Computed values

crystal & symmetry & system & theory & remark & result & experiment \\
\hline
Ir2 Sc2 Zn1 & No. 71 & - & DFT-LDA & doubtful: it includes the strain energy of another functional's geometry & formation energy -0.76 eV/atom & - \\
Sr2FeNbO6 & Fm-3m & - & DFT-LDA & - & net spin moment 0.43 μB per atom & - \\
B5AlN4As2 & R3 & - & MACE-MPA-0 (machine-learned potential) & - & lowest zone-centre optic mode frequency (negative when imaginary) 168.5 1/cm & - \\
C$_{28}$H$_{22}$O$_2$S$_4$ & No. 14 & under an applied pressure of 1 GPa & r2SCAN+D3(BJ)-ATM & - & theoretical band gap 1.16 eV & - \\
alpha-WO$_3$ & No. 130 & uniaxially strained by +0.75% along [001] & DFT (PBEsol) & - & cell volume per atom 13.7 A^3/atom & unstrained WO3 (P4/ncc): volume 13.74 Å³/atom (diffraction) \\
delafossite LaCuO2 & R-3m & -1.6% biaxial strain in the (10-10) plane & DD-r2SCANH+SOC & - & theoretical band gap 4.33 eV & - \\
Al5 Ni4 Ti1 & No. 123 & (001) biaxial strain, ε = +2% & SevenNet-0 (machine-learned potential) & - & E(ε) − E(0) 2.980 meV/atom; average of the two in-plane principal stresses (tension taken as positive) 1.912 GPa & - \\
Au2 Ba1 & No. 191 & - & SOGGA11 & - & bulk modulus B$_0$ 37 GPa & - \\
Ir1 Ni1 & No. 141 & - & HSE06 hybrid DFT & - & bulk modulus B$_0$ 311 GPa & - \\
C1 F5 N1 S2 & No. 2 & under an applied pressure of 1.5 GPa & r2SCAN meta-GGA & - & theoretical E$_g$ (direct) 3.779 eV & - \\
Cs2GeCl5Br & I4mm & +3% uniaxial strain along [001] & r2SCAN meta-GGA & - & cell volume per atom 31.8 A^3/atom & - \\
AsTe & Fm-3m & -0.5% uniaxial strain along [001] & r2SCAN meta-GGA & - & cell volume per atom 25.6 A^3/atom & - \\
Ag4 Ge1 Se2 Te4 Ti1 & No. 8 & - & r2SCAN-L & doubtful: it includes the strain energy of another functional's geometry & formation energy -0.27 eV/atom & - \\
Mn3Ag11 & C2/m & - & SevenNet-l3i5 (machine-learned potential) & - & bulk modulus B$_0$ 102 GPa & - \\
Au2 Mg1 S4 Sn1 & No. 111 & - & DFT-LDA & - & theoretical band gap 0.00 eV & - \\
Ca1 F1 Li1 Se1 & No. 129 & - & r2SCAN meta-GGA & doubtful & hole effective mass (harmonic mean over directions) 0.809 m0 & - \\